Hf3WO8 (Immm)
functional: r²SCAN
remark: doubtful
volume per atom: 12.3 Å³/atom

BaSnTeO6 (P-6c2)
functional: r2SCAN+D3(BJ)-ATM
lowest zone-center optical phonon frequency (negative if imaginary): 52.38 1/cm
one-third of the trace of the high-frequency dielectric tensor: 3.239
directionally averaged long-wavelength refractive index: 1.800
n_e − n_o: -0.122

TaTi3Mo4 (Pmmm)
functional: r²SCAN
volume per atom: 16.0 Å³/atom

TiRuC (Pmn21)
functional: r²SCAN
volume per atom: 11.9 Å³/atom

Ti6PtAl (Pm-3)
functional: HSE
theoretical E_g: 0.00 eV

BP (P42/mnm)
functional: r²SCAN
remark: without LO-TO splitting
highest Γ-point phonon frequency: 862 1/cm
measured: BP (zinc blende, F-43m): highest zone-centre phonon = 794 cm⁻¹ (300 K, Raman scattering)

Mo3Cr (Immm), ε_biax = +2% in the (001) plane, all other strains zero
functional: r²SCAN
lowest zone-center optical phonon frequency (negative if imaginary): 127.6 1/cm

Hg2Mg2S3Se (Pmm2), on the lattice of Cd2Mg2S3Se
functional: r2SCAN+SOC
theoretical E_g: 1.26 eV

GaAl3N3As (P3m1)
functional: DFT-LDA
volume per atom: 12.9 Å³/atom

Zr2N2Te (P63/mmc)
functional: HSE
DOS within ~0.2 eV of E_F: 0.052 states/eV per atom

Ca2Au3Si (R-3m)
functional: GGA-PBEsol
in-plane ρλ product: 15.26 10⁻¹⁶ Ω m²
bulk resistivity × MFP, c direction: 11.48 10⁻¹⁶ Ω m²
polycrystalline Poisson's ratio ν (Hill average): 0.322
polycrystalline P-wave velocity: 3.816 km s⁻¹
v_t (polycrystal): 1.954 km s⁻¹
θ_D from elastic constants: 241.7 K

CrC2 (P6/mmm)
functional: GGA-PBEsol
remark: not the ground state; without LO-TO splitting
highest Γ-point phonon frequency: 1409 1/cm